Simulation summary

Q: What does WC give for O2 Rb1 Tl1 [#166]?
A: The V/N is 17 Å3/atom.

Q: What does PBEsol give for Cs4 Pt2 S2 Se1 Te1 [#8]?
A: The V/N is 31 Å3/atom.

Q: What does PET-OMat-S (machine-learned potential) give for Mg2 S3 Se1 Zn2 [#156] (uniaxial strain ε = +1% along [11-20])?
A: The V/N is 23 Å3/atom.

Q: What does HSE06+D3(BJ) give for Br2 Ga1 I1 [#2] (at 2 GPa)?
A: The V/N is 30 Å3/atom.

Q: What does AM05 give for Mg2 S1 Te1 [#160]?
A: The V/N is 28 Å3/atom.

Task: estimate the MS1 result for Au2 Cs3 I1 [#71].
Answer: V/N 55 Å3/atom

Q: What does r²SCAN give for InGa2 [R-3m]?
A: The V/N is 23 Å3/atom.

Q: What does r²SCAN give for Mg3BN3 [P63/mmc] (-0.5% biaxial strain in the (11-20) plane)?
A: The V/N is 12 Å3/atom.
Experimentally, unstrained Mg3BN3 (P63/mmc) has a volume of 12.46 Å³/atom (diffraction).